First-principles data

According to r²SCAN+D3(BJ), AlInS₆Si₂ [Cm, no. 8] (-1.2% [100] uniaxial strain) (remark: without LO-TO splitting) has a highest Γ-point phonon frequency of 591 cm-1.

At the r²SCAN level, LiS [P1̄, no. 2] (remark: without LO-TO splitting) shows a highest Γ-point phonon frequency of 461 cm-1.

At the HSEsol level, CMo₃N₃Ti [Pm3̄m, no. 221] (remark: without LO-TO splitting) shows a highest Γ-point phonon frequency of 552 cm-1.

According to rVV10, Sc₂Se₅Sn [P1̄, no. 2] (remark: without LO-TO splitting) has a highest Γ-point phonon frequency of 245 cm-1.

According to HSE, scheelite-type BaO₄W (applied [110]–[001] shear of +1.2%) (remark: without LO-TO splitting) has a highest Γ-point phonon frequency of 959 cm-1. Measurements on unstrained BaO4W (I41/a) find a highest zone-centre phonon of 925 cm⁻¹ (spontaneous Raman).

According to r²SCAN, GeMn₂Se₄ [I4̄2m, no. 121] (remark: doubtful: it relaxed to a cell whose proportions differ from the given one's by over 8%; without LO-TO splitting) has a highest Γ-point phonon frequency of 272 cm-1.

At the vdW-DF3-opt2 level, BaPtSiZn₂ [I4mm, no. 107] (remark: without LO-TO splitting) shows a highest Γ-point phonon frequency of 302 cm-1.

According to PET-OMat-S+D3(BJ) (machine-learned potential), As₄In₇Sb₃ [R3m, no. 160] (remark: without LO-TO splitting) has a highest Γ-point phonon frequency of 213 cm-1.

According to HSE, Ag2GeS3 [Cc] (-0.5% biaxial strain in the (010) plane) (remark: without LO-TO splitting) has a highest Γ-point phonon frequency of 427 cm-1.

At the r²SCAN level, As₂CuGa₃Te₂ [P4̄m2, no. 115] (-0.5% (110) biaxial strain) (remark: without LO-TO splitting) shows a highest Γ-point phonon frequency of 259 cm-1.

According to r²SCAN+D3(BJ)-ATM, CsIrO₂ [P3̄m1, no. 164] (remark: without LO-TO splitting) has a highest Γ-point phonon frequency of 490 cm-1.

According to SevenNet-l3i5 (machine-learned potential), RhV [Cmmm, no. 65] (remark: without LO-TO splitting) has a highest Γ-point phonon frequency of 251 cm-1.